{"compound": "wurtzite ZnO", "space_group": "P63mc", "system": "-1.2% biaxial strain in the (10-10) plane", "method": "GGA-PBEsol", "cell volume per atom [Å^3/atom]": 11.7, "measured": "unstrained ZnO (P63mc): volume = 11.80 Å³/atom (diffraction)"}
{"compound": "ordered Hf0.5Zr0.5C", "space_group": "P3m1, #156", "method": "SOGGA", "formation energy per atom [eV per atom]": -0.87}
{"compound": "Ti2PtS6", "space_group": "C2/m, #12", "system": "under an applied pressure of 6 GPa", "method": "rVV10", "cell volume per atom [Å^3/atom]": 18.1}
{"compound": "ZrPd3", "space_group": "Pm-3m, #221", "method": "GGA-PBEsol", "cell volume per atom [Å^3/atom]": 15.6, "measured": "ZrPd3 (P63/mmc): volume = 15.74 Å³/atom (diffraction)"}